Computed values

- goethite (HFeO2) (space group Pnma), +1.5% biaxial strain in the (001) plane: CHGNet 0.3.0 (machine-learned potential) (remark: not the ground state) volume per atom 9 Å³/atom [experiment: unstrained HFeO2 (Pnma): volume = 8.63 Å³/atom (273 K, diffraction)]
- TaSiC2 (space group P63mc), P3m1 order with 50% unlike pairs: PBEsol (remark: doubtful: the average over energy may be far from the value at the Fermi level itself, and can even change the other way) DOS within ~0.4 eV of EF 0.351 states/eV per atom
- Sc4InAlN6 (space group C2/m, monoclinic), uniaxial [001] strain of +2%, laterally clamped: r2SCAN (remark: without LO-TO splitting) maximum zone-center phonon frequency (no LO-TO splitting) 677 cm⁻¹
- Mg2CdZnO4 (space group R3m, rhombohedral), pressurized to 1.5 GPa: PBE unit-cell edge length a 3.092 Å, lattice parameter c 30.80 Å, density 5.673 g/cm³, mean distance to the closest neighbouring atom 2.166 Å, minimum distance from O to its nearest neighbors 2.124 Å, maximum first-shell O–neighbour separation r_max 2.354 Å
- Na2CaOF2 (space group P4/mmm, tetragonal), uniaxial [001] strain of +1%, laterally clamped: PBE strain energy Es 0.742 meV per atom, tension-positive uniaxial stress 1.370 GPa
- Ag2Au2PF (space group P4mm, tetragonal), pressurized to 10 GPa: CHGNet 0.3.0 (machine-learned potential) volume per atom 16 Å³/atom
- SnZn3O4 (space group P3m1), at 2 GPa: r2SCAN calculated band gap Eg 0.0 eV
- Ti2CrN3 (space group P-3m1, trigonal), uniaxial [0001] strain of +4.5%, laterally clamped: PBE mean distance to the closest neighbouring atom 2.126 Å, minimum distance from Ti to its nearest neighbors 2.142 Å, maximum first-shell Ti–neighbour separation r_max 2.157 Å